AgAs3 (space group R-3m)
functional: r2SCAN+rVV10
formation energy: 0.18 eV per atom

AgAlSiTe4 (space group I-4)
functional: r2SCAN+rVV10
formation energy: -0.27 eV per atom

NaZn2GaTe4 (space group I-42m, no. 121)
functional: r2SCAN
formation energy: -0.60 eV per atom

Al2IrO6 (space group P4_2/mnm, no. 136)
functional: r2SCAN
formation energy: -2.13 eV per atom

Pb3SnTe4 (space group P4/mmm)
functional: r2SCAN+rVV10
formation energy: -0.43 eV per atom

Hg2Zn2TeS3 (space group C2, no. 5)
functional: r2SCAN+rVV10
formation energy: -0.50 eV per atom

InSbTe4 (space group C2/m, no. 12)
functional: vdW-DF-cx
formation energy: -0.10 eV per atom

tetragonal SiS2 (space group I-42d)
functional: HSE06
formation energy: -0.71 eV per atom
experiment: SiS2 (Ibam): formation enthalpy -250 kJ/mol, or -0.88 eV/atom (298 K, thermochemical tables)